DFT results

Q: What does HSE06 give for scheelite-type yttrium orthovanadate (-2.4% biaxial strain in the (100) plane)?
A: The average volume per atom is 11 Å^3/atom.
When unstrained YVO4 (I41/amd) is measured, the volume is 13.28 Å³/atom (diffraction).

Q: What does r²SCAN give for lutetium scandium rhodium oxide (Lu$_4$Sc$_2$RhO$_{12}$) in No. 1?
A: The average volume per atom is 12 Å^3/atom.

Q: What does PBEsol give for yttrium indium gallium antimonide (YIn$_2$Ga$_2$Sb$_5$) in No. 71?
A: The average volume per atom is 26 Å^3/atom.

Q: What does HSE06 give for BaSc2Se4O12 in P-1?
A: The average volume per atom is 16 Å^3/atom.

Task: estimate the PBEsol result for the Ir-Ni compound Ir$_3$Ni$_5$ in No. 65.
Answer: average volume per atom 12 Å^3/atom

Q: What does PBEsol give for the Ti-Mn-Ir-Ru compound TiMnIrRu in No. 131?
A: The average volume per atom is 14 Å^3/atom.

Q: What does r²SCAN give for Ba$_4$SnGe$_3$O$_{12}$ in No. 1 (-1% biaxial strain in the (001) plane)?
A: The average volume per atom is 17 Å^3/atom.

Task: estimate the r²SCAN+rVV10 result for Sn$_3$HfSSe$_7$ in No. 8.
Answer: average volume per atom 26 Å^3/atom

Task: estimate the PBEsol result for rubidium chromium iodide (RbCrI$_3$) in No. 12 (no spin).
Answer: average volume per atom 33 Å^3/atom
Experiment gives RbCrI3 (C2) a volume of 37.65 Å³/atom (diffraction).

Q: What does HSE06+D3(BJ) give for tantalum dioxide (TaO$_2$) in No. 164?
A: The average volume per atom is 12 Å^3/atom.
Experimentally, TaO2 (I41/a) has a volume of 11.31 Å³/atom (diffraction).

Task: estimate the vdW-DF-cx result for copper zinc gallium telluride (CuZn$_2$GaTe$_4$) in No. 121.
Answer: average volume per atom 28 Å^3/atom

Q: What does PBEsol give for Pb4SSeTe2 in P4/mmm?
A: The average volume per atom is 30 Å^3/atom.